DFT results

Experimentally, NbRu (P4/mmm) has a volume of 15.21 Å³/atom (diffraction). Within DFT (PBE), intermetallic NbRu in P4/mmm, no. 123 is found to have a mean atomic volume of 15.9 Å3/atom.
Within DFT (PBEsol), intermetallic PtNi2Al3 in Fmm2, no. 42 (+1.2% uniaxial strain along [100]) is found to have a mean atomic volume of 13.4 Å3/atom.
Experimentally, MgO (Fm-3m) has a volume of 9.35 Å³/atom (300 K, diffraction). Within SevenNet-l3i5 (machine-learned potential), magnesium oxide (MgO) in R-3m, no. 166 is found to have a mean atomic volume of 9.7 Å3/atom.
SrPbTi2O6 in P4/mmm (+0.75% biaxial strain in the (001) plane) was studied in DFT (PBE), where its mean atomic volume equals 12.5 Å3/atom.
Experimentally, TiPbO3 (P4mm) has a volume of 12.62 Å³/atom (298 K, diffraction). tetragonal TiPbO3 was studied in DFT (PBEsol), where its mean atomic volume equals 12.6 Å3/atom.
Mg4Zn4S5Se3 in R3m was studied in DFT (PBEsol), where its mean atomic volume equals 22.1 Å3/atom.
hafnium manganese germanide (Hf6Mn16Ge7) in Fm-3m, no. 225 was studied in DFT (PBE), where its mean atomic volume equals 14.2 Å3/atom.
GaBiO4 in P3121 was studied in MACE-MPA-0 (machine-learned potential), where its mean atomic volume equals 16.5 Å3/atom.